Computed values

Within r²SCAN, hexagonal BaAs in P-62m is found to have a formation energy from the elements of -1.31 eV per atom.
orthorhombic Al4GaP3Se3 in Pmm2 was studied in r²SCAN, where its total (electronic + ionic) dielectric constant equals 9.2.
tetragonal In4GaAs5 in I-4 was studied in MACE-MPA-0 (machine-learned potential), where its formation energy from the elements equals -0.26 eV per atom.
In the lab, BN (hexagonal (h-BN), P63/mmc) shows a smallest direct gap of 6.45 eV (film, doped, 300 K, photocurrent excitation spectroscopy). orthorhombic BN in Fmm2 ((010) plane strained biaxially by -1%) was studied in HSE06, where its calculated minimum direct band gap equals 6.029 eV.
orthorhombic Ba3Br5Cl in Amm2 was studied in r²SCAN, where its highest zone-center phonon frequency of the computed cell equals 145.1 cm-1 and its ΔH_mix relative to BaBr2 (P-62m) and BaCl2 (P-62m) equals 20.73 meV per atom.
Within SCAN+rVV10, orthorhombic Cs2InSb in Amm2 (remark: doubtful: the gap is so narrow that the bands may be inverted) is found to have a directional harmonic mean hole mass ⟨1/m_h*⟩⁻¹ of 0.938 m₀.
In experiments on GaP0.2As0.8 (alloy, F-43m), the thermal conductivity is 0.2 W/(cm K), or 20 W/(m K) (polycrystal, 273 K, Te-, Se- or Si-doped, n = 2-4e18 cm-3). tetragonal Ga5PAs4 in I-4 was studied in r²SCAN, where its lowest zone-center optical phonon frequency (negative if imaginary) equals 96.93 cm-1, its mean phonon thermal conductivity κ_ph at a temperature of 300 K equals 34.19 W/(m·K), its lattice thermal conductivity perpendicular to the c axis at room temperature equals 34.02 W/(m·K), its c-axis κ_lat at room temperature equals 34.55 W/(m·K) and its average κ_L at room temperature (isotopically pure) equals 34.78 W/(m·K).
Within r2SCAN+D3(BJ), tetragonal MgInAlSe4 in I-4 (remark: doubtful) is found to have a directional harmonic mean hole mass ⟨1/m_h*⟩⁻¹ of 1.472 m₀.
alpha-CO was studied in HSE06+D3 (remark: doubtful: two programs disagree under rVV10), where its lowest zone-center optical phonon frequency (negative if imaginary) equals 23.75 cm-1.
Within r2SCAN+rVV10, monoclinic AgIn2NiBiSb in C2 is found to have an atomic volume of 21.6 Å³ per atom.
Within HISS, Rh3CoGa2 in P2/m is found to have a calculated energy band gap of 0.00 eV.
tetragonal HfTi3C2N2 in P4/mmm was studied in GGA-PBEsol, where its atomic volume equals 10.2 Å³ per atom.